DFT results

1. 3R-WS2 (R3m), sheet, 5 layers: LDA (remark: doubtful) ionisation energy 5.05 eV [experiment: WS2 (R3m): ionisation energy = 5.74 eV (film, 1 layer)]
2. TaNbC2 (C2/m), (100) surface, 15.7 Å film: GGA-PBE WF 4.02 eV
3. Ca1 K5 P3 Sr1 (I-4m2): GGA-PBE E$_f$ -0.50 eV/atom
4. Bi2Sb2Se3Te3 (Pm): PBE+D3(BJ) average volume per atom 29.8 Å^3/atom
5. Br2 Pb1 (Cmce): HSE06@PBE calculated band-gap energy 3.25 eV [experiment: Br2 Pb1 (Pnma): optical gap = 3.97 eV (8 K, polarized reflectance)]
6. N6 Nb2 Ta1 V3 (P-6): PET-OMat-S (machine-learned potential) E$_f$ -1.05 eV/atom
7. Ta2NbWAl12 (Pmmm), neutral Al vacancy (site 6 of 6), 32-atom cell: r²SCAN N(E) within ~0.4 eV of E$_F$ 0.210 states/eV per atom
8. Pb4 S2 Se1 Sn1 Te2 (Imm2): LDA (remark: doubtful: it includes the strain energy of another functional's geometry) mixing enthalpy with respect to Imm2 Pb$_4$SnSeTe$_4$ and Imm2 Pb$_4$SnSeS$_4$ 41.10 meV per atom
9. Ca1 Cd1 O6 Si2 (C2/c), neutral V$_\text{O}$ (site 1 of 3), 40-atom simulation cell, with respect to the elemental phases: r²SCAN formation energy E$_f$ 6.36 eV
10. L12 PtNi$_3$, Co$_\text{Pt}$, on 1 of 8 sublattice sites: PET-OMat-S (machine-learned potential) energy of substitution 0.40 eV
11. As1 I1 Sn2 (R-3m): LDA E$_f$ -0.32 eV/atom
12. As1 Ga1 In3 N3 (P3m1): revPBE+D3(BJ) (remark: doubtful: it includes the strain energy of another functional's geometry) E$_f$ 0.12 eV/atom
13. ordered Ga$_{0.25}$Al$_{0.75}$As$_{0.25}$Sb$_{0.75}$ (R3m), (11-20) surface, 6.5 Å thin film: GGA-PBE ionisation energy 4.92 eV
14. Bi1 Sb3 Se6 (Cm), isolated sheet, 2 ML: rev-vdW-DF2 CBM depth below vacuum 5.23 eV
15. Mn1 O3 Sn1 (R32): SevenNet-l3i5 (machine-learned potential) (remark: not the ground state) single-crystal elastic constant C44 48.80 GPa, max. Γ phonon freq. (computed cell) 587.5 cm-1
16. N1 Zr1, (10-10) surface slab, ~8 Å thick, outermost Zr replaced by V: r²SCAN (remark: doubtful) WF 3.29 eV
17. WSiC2 (Pmn21): GGA-PBE (remark: doubtful: it includes the strain energy of another functional's geometry) E$_f$ 0.33 eV/atom
18. I1 In1 Te1 (P2$_1$/c), isolated sheet, 2 ML: HSE06@PBE calculated direct band gap 2.611 eV
19. thortveitite-type Cd$_2$As$_2$O$_7$, (110) surface, 10.9 Å thin film: SevenNet-0 (machine-learned potential) surface energy per unit area 0.39 J m⁻²
20. hexagonal close-packed Ni, (10-10) surface, 12.9 Å thin film: WC net magnetic moment μ 0.65 μB/atom
21. α-cristobalite SiO$_2$, (001) surface, 7.1 Å thin film: Vashishta (force field) surface energy per unit area 0.32 J m⁻² [experiment: SiO2 (phase not stated): mean surface energy = 0.307 J/m² (silica)]
22. Hf1 S2 (P6$_3$/mmc), isolated sheet, 4 ML: PBE+D3(BJ) ionisation energy 6.27 eV
23. ordered Hf$_{0.5}$Ti$_{0.5}$S$_2$ (Cmmm), Zr$_\text{Hf}$, on 1 of 4 sublattice sites: HSE calculated maximum bandgap in the neighbourhood of the Fermi energy 0.634 eV, calculated ε(lowest unoccupied) − ε(highest occupied) 0.634 eV
24. Ag1 F1 S1 Sr1 (P4/nmm), (100) surface, 8.1 Å thin film: rSCAN (remark: doubtful: it includes the strain energy of another functional's geometry) surface energy per unit area 0.81 J m⁻²